Computed values

Task: estimate the PBEsol result for Co9 Ti1 V1 W1 in R3m, no. 160.
Answer: cell volume per atom 10.8 Å^3/atom

Q: What does PBEsol give for SrGeF in R-3m?
A: The cell volume per atom is 20.5 Å^3/atom.

Task: estimate the PET-OMat-S (machine-learned potential) result for CsRhS2 in R-3m.
Answer: cell volume per atom 22.8 Å^3/atom

Q: What does LDA give for AlB2-type tantalum diboride?
A: The cell volume per atom is 8.9 Å^3/atom.
When it is measured, the volume is 8.98 Å³/atom (diffraction).

Q: What does r²SCAN give for Ta2IrGe2 in P4/mbm?
A: The cell volume per atom is 16.0 Å^3/atom.

Task: estimate the LDA result for Cd1 I2 O2 Pb2 in C2/m, no. 12.
Answer: cell volume per atom 24.0 Å^3/atom

Task: estimate the LDA result for O6 Sc3 Y1 in R$\bar{3}$, no. 148.
Answer: cell volume per atom 12.5 Å^3/atom

Q: What does r²SCAN give for Rb2BaCd2S4 in C2/m?
A: The cell volume per atom is 31.0 Å^3/atom.